Simulation summary

MnPd5 (P-62m), +6.75% shear strain between [1-100] and [11-20] by PBEsol (remark: not the ground state) -> electronic DOS in a window of about ±0.2 eV centered on the Fermi energy 1.225 states/eV per atom, spin polarization near the Fermi level 19.84 %, maximum atom-resolved spin moment 3.910 Bohr magnetons, energy difference ΔE with respect to the unstrained lattice 9.651 meV atom⁻¹, shear stress 3.299 GPa
LaFeNiSi2 (I-4m2) by TM -> electronic DOS in a window of about ±0.2 eV centered on the Fermi energy 0.672 states/eV per atom
Mg4NiSc4Zn (Cmmm, orthorhombic) by BEEF-vdW -> electronic DOS in a window of about ±0.2 eV centered on the Fermi energy 0.875 states/eV per atom
HfSn2 (Cmcm, orthorhombic), -2.25% biaxial strain parallel to (001) by r2SCAN+rVV10 -> electronic DOS in a window of about ±0.2 eV centered on the Fermi energy 0.342 states/eV per atom
TaCoIr2 (I-4m2) by HSE12s -> electronic DOS in a window of about ±0.2 eV centered on the Fermi energy 0.480 states/eV per atom, average electron speed at the Fermi level 3.936 10⁵ m/s
CuGaPt2 (P4/mmm, tetragonal), lattice parameters set to Pt2CuAl values by TPSS -> electronic DOS in a window of about ±0.2 eV centered on the Fermi energy 0.196 states/eV per atom, average electron speed at the Fermi level 6.025 10⁵ m/s
AlAs2B4Sb3 (Imm2, orthorhombic), uniaxial strain ε = +1.5% along [001] by HSE06 -> electronic DOS in a window of about ±0.2 eV centered on the Fermi energy 0.030 states/eV per atom, energy difference ΔE with respect to the unstrained lattice 1.736 meV atom⁻¹, tension-positive uniaxial stress 2.194 GPa
Se3V2 (R-3c, rhombohedral) by PBEsol+U (remark: not the ground state; doubtful) -> electronic DOS in a window of about ±0.2 eV centered on the Fermi energy 0.851 states/eV per atom
CuPPtSe2 (Cmc2_1, orthorhombic) by WC -> electronic DOS in a window of about ±0.2 eV centered on the Fermi energy 0.149 states/eV per atom
C2N3Ta2W3 (P3m1, trigonal) by SOGGA11 -> electronic DOS in a window of about ±0.2 eV centered on the Fermi energy 0.203 states/eV per atom
SrLaPt2Ge6 (Amm2) by HSE06 -> electronic DOS in a window of about ±0.2 eV centered on the Fermi energy 0.266 states/eV per atom
F5PdRb2 (P4/mmm, tetragonal), -1.2% biaxial strain parallel to (100) by MS0 -> electronic DOS in a window of about ±0.2 eV centered on the Fermi energy 0.063 states/eV per atom
Sc3Ru2Si (P4/mmm), on the lattice of Sc3Ru2Ga by r2SCAN -> electronic DOS in a window of about ±0.2 eV centered on the Fermi energy 0.389 states/eV per atom, ħω_p (directional average) 4.898 eV, Drude plasma frequency for light polarized in the basal plane 5.455 eV, unscreened plasma frequency along c 3.531 eV, ρ0λ averaged over transport directions 13.62 10⁻¹⁶ Ω m², ab-plane ρ × λ 10.82 10⁻¹⁶ Ω m²
BiCo2GaO6 (R3, rhombohedral) by r2SCAN (remark: not the ground state) -> electronic DOS in a window of about ±0.2 eV centered on the Fermi energy 0.355 states/eV per atom, spin polarization near the Fermi level 9.83 %, maximum atom-resolved spin moment 2.663 Bohr magnetons
PdTa (P4/nmm, tetragonal), +3% biaxial strain parallel to (001) by PBEsol -> electronic DOS in a window of about ±0.2 eV centered on the Fermi energy 0.581 states/eV per atom, average electron speed at the Fermi level 4.203 10⁵ m/s, energy difference ΔE with respect to the unstrained lattice 28.26 meV atom⁻¹, avg. in-plane stress (+ = tension) 9.004 GPa
LaP2Pd2Sr (P-3m1, trigonal) by PBEsol+SOC -> electronic DOS in a window of about ±0.2 eV centered on the Fermi energy 0.242 states/eV per atom
hexagonal close-packed Ni, sheared by +3% between the [1-100] and [11-20] axes by LDA (VWN) -> electronic DOS in a window of about ±0.2 eV centered on the Fermi energy 1.982 states/eV per atom, average electron speed at the Fermi level 2.002 10⁵ m/s, spin polarization near the Fermi level -82.21 %, maximum atom-resolved spin moment 0.642 Bohr magnetons; vs experimental value: unstrained Ni (Fm-3m): ordered moment 0.62 μB (for Ni, neutron scattering)
ReS4Zr (Cm, monoclinic) by HISS -> electronic DOS in a window of about ±0.2 eV centered on the Fermi energy 0.150 states/eV per atom
Ag2Al (C2/m) by r2SCAN+SOC -> electronic DOS in a window of about ±0.2 eV centered on the Fermi energy 0.281 states/eV per atom
LiPdGa2 (Fm-3m) by r2SCAN -> electronic DOS in a window of about ±0.2 eV centered on the Fermi energy 0.213 states/eV per atom, average electron speed at the Fermi level 11.22 10⁵ m/s, ħω_p (directional average) 7.210 eV, ρ0λ averaged over transport directions 11.52 10⁻¹⁶ Ω m²
NiSeTe (Pmn2_1, orthorhombic), lattice parameters set to PdTeSe values by LDA -> electronic DOS in a window of about ±0.2 eV centered on the Fermi energy 0.585 states/eV per atom
SiTeY2 (I4_1/amd, tetragonal) by SCAN+rVV10 -> electronic DOS in a window of about ±0.2 eV centered on the Fermi energy 0.135 states/eV per atom
Mo3Nb4W (P4/mmm, tetragonal) by AM05 -> electronic DOS in a window of about ±0.2 eV centered on the Fermi energy 0.624 states/eV per atom
NbAu4 (I4/m), -1.6% uniaxial strain along [001] by SCAN -> electronic DOS in a window of about ±0.2 eV centered on the Fermi energy 0.868 states/eV per atom